DFT results

We ran r2SCAN meta-GGA on CaRu₂GeAs (I4mm, #107) (biaxial ε∥ = +0.5%, (100) plane) and found that its frequency of the lowest Γ-point optical mode (negative values denote imaginary frequencies) is 142.5 cm-1.
We ran PET-OMAD-S (machine-learned potential) on Y₂ScAlN₄ (R3m, #160) and found that its C44 is 118.6 GPa, its Poisson's ratio (Voigt–Reuss–Hill average) is 0.244, its aggregate compressional wave velocity VP is 7.992 km s⁻¹, its S-wave velocity of the polycrystalline material is 4.651 km s⁻¹ and its Debye temperature from elastic constants is 671.5 K.
When Na₂CdSnTe₄ (I-4, #82) is calculated with MACE-MPA-0 (machine-learned potential), the heat of formation is -0.55 eV per atom.
We ran PET-OMat-S (machine-learned potential) on B₂NP (Pmn2₁, #31) (at 3 gigapascals) and found that its mean κ_lat (T = 300 K) is 81.91 W m⁻¹ K⁻¹ and its average lattice thermal conductivity of the isotopically pure crystal at 300 K is 87.42 W m⁻¹ K⁻¹.
When Ag4ZrTe3S (Cm) (on the lattice of Ag4TiTe3S) is calculated with r2SCAN meta-GGA, the frequency of the lowest Γ-point optical mode (negative values denote imaginary frequencies) is 27.05 cm-1.
We ran PBEsol+U on LaY2Cu3O6 (C2/m) (remark: doubtful) and found that its hole conductivity effective mass (directional harmonic mean) is 3.474 m_0.
When B3 beryllium sulfide (biaxial ε∥ = +1%, (111) plane) is calculated with MACE-MPA-0 (machine-learned potential), the atomic volume is 14.6 A^3/atom.
We ran HSE06 hybrid DFT on Hf₅Pd (P4/mmm, #123) and found that its heat of formation is -0.22 eV per atom.
When W₄C₂SiGe (P-6m2, #187) is calculated with DFT-LDA, the density of states within about 0.2 eV of the Fermi energy is 0.482 states/eV per atom.
We ran SevenNet-0 (machine-learned potential) on MgRuO₄ (Pnc2, #30) (+1.6% biaxial strain in (001), no Poisson relaxation) (remark: without LO-TO splitting) and found that its maximum zone-center phonon frequency (no LO-TO splitting) is 649 cm-1.
We ran MACE-MPA-0 (machine-learned potential) on RhSn2 (I4/mcm) (-1% biaxial strain in the (001) plane) and found that its energy relative to the unstrained structure is 3.042 meV/atom and its direction-averaged in-plane stress σip (positive for tension) is -2.460 GPa.
We ran DFT (PBEsol) on GaAlP2 (R-3m) (+1% biaxial strain in the (0001) plane) (remark: without LO-TO splitting) and found that its maximum zone-center phonon frequency (no LO-TO splitting) is 457 cm-1.
We ran r2SCAN meta-GGA on KRbTl₂O₂ (Cm, #8) (biaxial ε∥ = -2.4%, (010) plane) and found that its computed band gap Eg is 1.56 eV.
We ran DFT (PBEsol) on L10 TaIr and found that its frequency of the lowest Γ-point optical mode (negative values denote imaginary frequencies) is 126.0 cm-1.
When SnGe5C2 (Cmm2) (at 6 GPa) is calculated with HSE06 hybrid DFT, the computed band gap Eg is 0.00 eV.
We ran HSE06 hybrid DFT on MgHgZn₂S₄ (P-4m2, #115) and found that its crystal density is 4.557 g cm⁻³, its mean nearest-neighbour (NN) spacing is 2.398 angstrom, its unit-cell edge length a is 3.954 angstrom, its c-axis length is 11.28 angstrom and its ⟨dNN⟩ (S site, 4-fold coordination) is 2.430 angstrom.
We ran r²SCAN+rVV10 on Ta₅Fe (P4/mmm, #123) (biaxial ε∥ = -1.2%, (100) plane) and found that its net magnetic moment μ is 0.10 μB per atom.
When Hf3NbCN3 (Pmmm) is calculated with r2SCAN meta-GGA, the density of states within about 0.2 eV of the Fermi energy is 0.294 states/eV per atom.
When TiCoCuAl (Pmm2, #25) is calculated with DFT (PBEsol) (remark: without LO-TO splitting), the maximum zone-center phonon frequency (no LO-TO splitting) is 358 cm-1.
We ran EAM (force field) on Ti₃Mo₃PtAl (R3, #146) and found that its frequency of the lowest Γ-point optical mode (negative values denote imaginary frequencies) is 96.28 cm-1.
We ran rVV10 on Hg₃Sb₂Cl₂ (P-1, #2) and found that its crystal density is 6.370 g cm⁻³, its mean nearest-neighbour (NN) spacing is 2.594 angstrom, its unit-cell edge length a is 4.749 angstrom, its unit cell dimension b is 6.476 angstrom, its c-axis length is 8.548 angstrom and its mean shortest distance from Cl to any other atom is 2.477 angstrom.
When ZrRu₂In (Fm-3m, #225) is calculated with DFT (PBEsol), the atomic volume is 16.4 A^3/atom.
We ran PBEsol+DMFT on YTiO (P4/nmm, #129) (keeping the ScTiO lattice) and found that its long-time d-shell moment in the paramagnet (maximum over sites) is 0.292 μ_B, its maximum equal-time d-shell moment is 1.656 μ_B and its quasi-particle mass in units of the bare band mass is 1.257.
When Ga2Al3Sb5 (Cm) is calculated with HSE06 hybrid DFT, the computed band gap Eg is 1.43 eV.
We ran WC on MgZn₃SSe₃ (Pmm2, #25) (remark: doubtful: it includes the strain energy of another functional's geometry) and found that its heat of formation is -0.82 eV per atom.
When Ga₂O₃ (gallium(III) oxide) (R-3, #148) (at 6 gigapascals) is calculated with GFN1-xTB (tight binding), the atomic volume is 10.3 A^3/atom. Measurements on Ga2O3 (C2/m) at ambient pressure find a volume of 10.44 Å³/atom (273 K, diffraction).
When Ca₆Se₃O₂ (C2/m, #12) is calculated with r2SCAN meta-GGA, the heat of formation is -2.22 eV per atom.
We ran HSE12s on PbGe₉ (Cm, #8) and found that its atomic volume is 24.4 A^3/atom.
We ran r2SCAN meta-GGA on TiW₂RuN₂ (Imm2, #44) and found that its crystal density is 12.76 g cm⁻³, its mean nearest-neighbour (NN) spacing is 2.088 angstrom, its unit-cell edge length a is 4.180 angstrom, its unit cell dimension b is 4.238 angstrom, its c-axis length is 7.999 angstrom and its ⟨dNN⟩ (W site, 3-fold coordination) is 2.106 angstrom.
When CsRb₂I₃ (P-3m1, #164) is calculated with HSE06 hybrid DFT (remark: without LO-TO splitting), the maximum zone-center phonon frequency (no LO-TO splitting) is 85 cm-1.
We ran r²SCAN-L on Mg₂AuRh (Fm-3m, #225) and found that its atomic volume is 16.0 A^3/atom.
When RbTaOI₃Br (P1, #1) is calculated with HSE06+D3(BJ), the compression modulus is 20 GPa.